compound	space group	functional	remark	result	lab value
HfOS	P213	HSE	-	theoretical least direct gap 4.78 eV; theoretical band gap with spin-orbit coupling 3.88 eV	-
HgCdOSe	Pca21	HSE	-	theoretical least direct gap 0.34 eV; theoretical band gap with spin-orbit coupling 0.16 eV	-
Ba₃Cu₂O₅	Immm	r²SCAN	-	theoretical least direct gap 1.08 eV	-
RbCu₂VS₄	Ama2	HSE	-	theoretical least direct gap 2.22 eV; theoretical band gap with spin-orbit coupling 2.12 eV	band gap 1.45 eV (optical measurement)
viitaniemiite (NaCaAl(PO₄)(OH)F₂)	-	HSE	-	theoretical least direct gap 7.59 eV	-
Sr3LaNb3O12	R3	HSE	-	theoretical least direct gap 4.96 eV; theoretical band gap with spin-orbit coupling 4.81 eV; density 5.73 g/cm³; energy above competing phases 8 meV/atom	-
chalcopyrite ZnSiAs2	I-42d	HSE	-	theoretical least direct gap 1.75 eV	smallest direct gap 2.12 eV (300 K, reflectance spectra)
C₂H₄N₄	Cc	HSE	-	theoretical least direct gap 6.81 eV	-
Ho₃Au₃Sb₄	I-43d	HSE	4f levels left out	theoretical least direct gap 1.14 eV; theoretical band gap with spin-orbit coupling 0.88 eV	-
CaSnSe₂	R-3m	HSE	-	theoretical least direct gap 1.44 eV	-
MgB₉N	R-3m	HSE	-	theoretical least direct gap 2.43 eV	-
ZrW₂O₈	C2/m	HSE	-	theoretical least direct gap 4.77 eV	ZrW2O8 (P213): band gap 4.0 eV (powder)
barylite-1O (BaBe₂Si₂O₇)	-	HSE	-	theoretical least direct gap 7.98 eV	-
MgGa₂SnN₄	Pc	HSE	-	theoretical least direct gap 2.58 eV; theoretical band gap with spin-orbit coupling 2.58 eV	-
KLaO₂	R-3m	HSE	-	theoretical least direct gap 5.24 eV; density 4.69 g/cm³; energy above competing phases -101 meV/atom	density 4.68 g/cm³ (α-NaFeO2 type, powder, directly measured, not X-ray density)
Hf₃SnO₈	P-1	HSE	-	theoretical least direct gap 5.04 eV	-
beta-NaFeO2-type CdGeN₂	-	HSE	-	theoretical least direct gap 2.27 eV	-
Mg₄Te₃S	Pmn2₁	HSE	-	theoretical least direct gap 3.35 eV; theoretical band gap with spin-orbit coupling 3.13 eV	-
Hf₃ZrO₈	P-1	r²SCAN	-	theoretical least direct gap 4.46 eV	-
BiZr₂NbO₈	P-1	HSE	-	theoretical least direct gap 4.18 eV	-
Ag2HgGeSe2S2	C2	HSE06+D3	-	theoretical least direct gap 1.04 eV; theoretical band gap with spin-orbit coupling 1.00 eV; density 6.24 g/cm³; energy above competing phases 19 meV/atom	-
Hg₂NpO₄	C2/c	HSE	-	theoretical least direct gap 3.42 eV	-
LaAg(CO3)2	C2/c	HSE	-	theoretical least direct gap 5.01 eV	-
Ge₂Sb₂S₅	P-3m1	r2SCAN+rVV10	-	theoretical least direct gap 0.55 eV	-